Q: What does PET-OMat-S (machine-learned potential) give for RuCoB2 (I-4m2)?
A: The C44 is 97.56 GPa.

Q: What does PET-OMat-S (machine-learned potential) give for rhombohedral Ga₂AlAs₃ (R3, rhombohedral)?
A: The C44 is 32.85 GPa, the ν_H is 0.240, the empirically estimated Vickers hardness is 5.860 GPa, the longitudinal sound velocity v_l (polycrystalline) is 4.983 km s⁻¹, the aggregate shear-wave velocity V_S is 2.916 km s⁻¹ and the Debye temperature (elastic) is 335.0 K.

Q: What does PET-MAD-S 1.6+D3(BJ) (machine-learned potential) give for tetragonal Zn₇S₅Se₂ (I4̄m2, tetragonal)?
A: The C44 is 45.63 GPa, the ν_H is 0.305, the longitudinal sound velocity v_l (polycrystalline) is 5.066 km s⁻¹, the aggregate shear-wave velocity V_S is 2.683 km s⁻¹ and the Debye temperature (elastic) is 328.2 K.

Q: What does SevenNet-l3i5 (machine-learned potential) give for tetragonal Co₂Pt₃Si₁₀ (I4/mmm, tetragonal)?
A: The C44 is 26.20 GPa.

Q: What does DFT-PBEsol give for cubic RhAl₃ (Pm3̄m, cubic)?
A: The C44 is 49.80 GPa, the ν_H is 0.346, the longitudinal sound velocity v_l (polycrystalline) is 6.309 km s⁻¹, the aggregate shear-wave velocity V_S is 3.064 km s⁻¹ and the Debye temperature (elastic) is 422.5 K.

Q: What does DFT-r2SCAN give for Mo (Im-3m)?
A: The C44 is 107.0 GPa, the ν_H is 0.299, the longitudinal sound velocity v_l (polycrystalline) is 6.621 km s⁻¹, the aggregate shear-wave velocity V_S is 3.546 km s⁻¹ and the Debye temperature (elastic) is 471.1 K.
When it is measured, the C44 is 110 GPa (single crystal, 293 K, ultrasonic), the Poisson's ratio is 0.293 (fiber), the longitudinal speed of sound is 6.3 km/s, the transverse speed of sound is 3350 m/s (298 K) and the Debye temperature is 450 K (compiled low-temperature limit).

Q: What does revPBE give for rock-salt HfN (Fm-3m)?
A: The C44 is 117.6 GPa, the ν_H is 0.254, the longitudinal sound velocity v_l (polycrystalline) is 5.873 km s⁻¹, the aggregate shear-wave velocity V_S is 3.371 km s⁻¹ and the Debye temperature (elastic) is 489.1 K.
As measured, it has a C44 of 150 GPa (295 K, neutron scattering), a Poisson's ratio of 0.25 (cubic) and a Debye temperature of 421 K (B1, calorimetric, computed per mole of metal atoms, not per mole of all atoms, low-temperature specific heat).

Task: estimate the SevenNet-0 (machine-learned potential) result for chalcopyrite MgSiP₂.
Answer: C44 32.92 GPa, ν_H 0.339, longitudinal sound velocity v_l (polycrystalline) 6.824 km s⁻¹, aggregate shear-wave velocity V_S 3.371 km s⁻¹ and Debye temperature (elastic) 407.1 K

Task: estimate the PET-OMat-S (machine-learned potential) result for hexagonal TaWNi₆ (P6̄m2, hexagonal).
Answer: C44 75.04 GPa, ν_H 0.325, longitudinal sound velocity v_l (polycrystalline) 5.407 km s⁻¹, aggregate shear-wave velocity V_S 2.756 km s⁻¹ and Debye temperature (elastic) 400.8 K

Q: What does PET-OMat-S (machine-learned potential) give for B6AsSb5 (P3m1)?
A: The C44 is 77.94 GPa, the ν_H is 0.174, the empirically estimated Vickers hardness is 12.74 GPa, the longitudinal sound velocity v_l (polycrystalline) is 6.037 km s⁻¹, the aggregate shear-wave velocity V_S is 3.791 km s⁻¹ and the Debye temperature (elastic) is 477.3 K.

Task: estimate the SevenNet-l3i5 (machine-learned potential) result for Sn2SiGe3 (P3m1).
Answer: C44 15.99 GPa

Q: What does PET-OMat-S (machine-learned potential) give for Ca2MnCoO6 (P4/mmm)?
A: The C44 is 78.45 GPa.

Q: What does DFT-PBE give for rhombohedral PbCdTe₂ (R3̄m, rhombohedral)?
A: The C44 is 19.30 GPa, the ν_H is 0.320, the longitudinal sound velocity v_l (polycrystalline) is 2.966 km s⁻¹, the aggregate shear-wave velocity V_S is 1.526 km s⁻¹ and the Debye temperature (elastic) is 160.4 K.

Task: estimate the DFT-r2SCAN result for cubic ScGaO₃ (Pm3̄m, cubic).
Answer: C44 82.09 GPa, ν_H 0.292, longitudinal sound velocity v_l (polycrystalline) 8.186 km s⁻¹, aggregate shear-wave velocity V_S 4.437 km s⁻¹ and Debye temperature (elastic) 672.5 K

Task: estimate the PET-OMat-S (machine-learned potential) result for tetragonal CdHgS₂ (P4̄m2, tetragonal).
Answer: C44 25.37 GPa, ν_H 0.349, longitudinal sound velocity v_l (polycrystalline) 3.537 km s⁻¹, aggregate shear-wave velocity V_S 1.704 km s⁻¹ and Debye temperature (elastic) 191.1 K

Task: estimate the DFT-r2SCAN result for cubic TiMg (Pm3̄m, cubic).
Answer: C44 81.59 GPa and ν_H 0.280

Q: What does PET-OMAD-S+D3(BJ) (machine-learned potential) give for rhombohedral Sb₂S₃ (R3̄m, rhombohedral)?
A: The C44 is 33.23 GPa and the ν_H is 0.294.

Q: What does PET-MAD-S 1.6 (machine-learned potential) give for trigonal Sn₃Si₅ (P3m1, trigonal)?
A: The C44 is 28.91 GPa.

Task: estimate the DFT-PBEsol result for GaB2As3 (P3m1) (on the lattice of AlB2As3).
Answer: C44 61.71 GPa, ν_H 0.215, longitudinal sound velocity v_l (polycrystalline) 6.053 km s⁻¹, aggregate shear-wave velocity V_S 3.647 km s⁻¹ and Debye temperature (elastic) 471.5 K

Task: estimate the EAM (force field) result for hexagonal TiCu (P6₃/mmc, hexagonal) (remark: doubtful: it relaxed to a cell whose proportions differ from the given one's by over 8%).
Answer: C44 35.73 GPa, ν_H 0.353, longitudinal sound velocity v_l (polycrystalline) 4.727 km s⁻¹, aggregate shear-wave velocity V_S 2.250 km s⁻¹ and Debye temperature (elastic) 305.3 K
When Cu0.5Ti0.5 (alloy, amorphous) is measured, the Debye temperature is 326 K (calorimetric, melt-spun ribbon, from low-temperature T^3 term, pulse calorimetry). When TiCu (amorphous) is measured, the Poisson's ratio is 0.36 (293 K).

Q: What does DFT-PBEsol give for fluorite-type PtGa₂ (Fm3̄m, cubic)?
A: The C44 is 38.01 GPa, the ν_H is 0.404, the longitudinal sound velocity v_l (polycrystalline) is 3.943 km s⁻¹, the aggregate shear-wave velocity V_S is 1.581 km s⁻¹ and the Debye temperature (elastic) is 205.7 K.

Q: What does MACE-MPA-0 (machine-learned potential) give for trigonal HfTa₂C₃ (P3̄m1, trigonal)?
A: The C44 is 246.6 GPa, the ν_H is 0.235, the longitudinal sound velocity v_l (polycrystalline) is 6.886 km s⁻¹, the aggregate shear-wave velocity V_S is 4.054 km s⁻¹ and the Debye temperature (elastic) is 592.1 K.

Q: What does PET-OMAD-S (machine-learned potential) give for Zn4S2SeTe (R3m)?
A: The C44 is 24.88 GPa.

Q: What does DFT-r2SCAN give for L12 NbRh₃?
A: The C44 is 192.6 GPa.

Task: estimate the PET-MAD-S 1.6 (machine-learned potential) result for trigonal Hg₄SSe₂Te (P3m1, trigonal).
Answer: C44 11.16 GPa, ν_H 0.365, longitudinal sound velocity v_l (polycrystalline) 2.851 km s⁻¹, aggregate shear-wave velocity V_S 1.314 km s⁻¹ and Debye temperature (elastic) 141.5 K

Task: estimate the PET-OMat-S (machine-learned potential) result for tetragonal NaCuSe (P4/nmm, tetragonal).
Answer: C44 20.30 GPa, ν_H 0.292, longitudinal sound velocity v_l (polycrystalline) 3.771 km s⁻¹, aggregate shear-wave velocity V_S 2.042 km s⁻¹ and Debye temperature (elastic) 253.5 K

Q: What does PET-OMAD-S (machine-learned potential) give for tetragonal Hg₅Se₂Te₃ (I4̄m2, tetragonal)?
A: The C44 is 18.24 GPa, the ν_H is 0.373, the longitudinal sound velocity v_l (polycrystalline) is 2.754 km s⁻¹, the aggregate shear-wave velocity V_S is 1.240 km s⁻¹ and the Debye temperature (elastic) is 130.7 K.

Task: estimate the MACE-MPA-0 (machine-learned potential) result for tetragonal TaMoIr₂ (P4/mmm, tetragonal).
Answer: C44 136.8 GPa, ν_H 0.307, longitudinal sound velocity v_l (polycrystalline) 5.251 km s⁻¹, aggregate shear-wave velocity V_S 2.772 km s⁻¹ and Debye temperature (elastic) 370.1 K

Task: estimate the rigid-ion Morse (force field) result for α-quartz SiO₂.
Answer: C44 49.41 GPa, ν_H 0.105, longitudinal sound velocity v_l (polycrystalline) 5.933 km s⁻¹, aggregate shear-wave velocity V_S 3.940 km s⁻¹ and Debye temperature (elastic) 550.3 K
Experiment gives it a C44 of 58 GPa (α quartz, single crystal), a Poisson's ratio of 0.08 (α-quartz, isotropic average), a longitudinal speed of sound of 6.06 km/s (quartz, isotropic polycrystalline average), a transverse speed of sound of 4.09 km/s (295 K, Voigt-Reuss-Hill average of measured elastic constants) and a Debye temperature of 572 K (α, calorimetric, from low-temperature specific heat).

Task: estimate the MACE-MPA-0 (machine-learned potential) result for TiTaNbIr9 (P4mm).
Answer: C44 222.5 GPa, ν_H 0.264, longitudinal sound velocity v_l (polycrystalline) 5.724 km s⁻¹, aggregate shear-wave velocity V_S 3.239 km s⁻¹ and Debye temperature (elastic) 435.0 K

Q: What does PET-MAD-S 1.6+D3(BJ) (machine-learned potential) give for rhombohedral Bi₃SbSe₃Te₃ (R3m, rhombohedral)?
A: The C44 is 20.32 GPa.

Q: What does PET-OMAD-S (machine-learned potential) give for anatase-type SnO₂?
A: The C44 is 28.95 GPa, the ν_H is 0.365, the longitudinal sound velocity v_l (polycrystalline) is 5.887 km s⁻¹, the aggregate shear-wave velocity V_S is 2.710 km s⁻¹ and the Debye temperature (elastic) is 379.7 K.
As measured, SnO2 (P42/mnm) has a longitudinal speed of sound of 6.91 km/s (polycrystal, ultrasonic), a transverse speed of sound of 3.809 km/s (single crystal, Voigt-Reuss-Hill average of ultrasonic elastic constants) and a Debye temperature of 570 K. As measured, SnO2 (rutile, P42/mnm) has a Poisson's ratio of 0.294 (298 K, Hill average from single-crystal constants, ultrasonic pulse).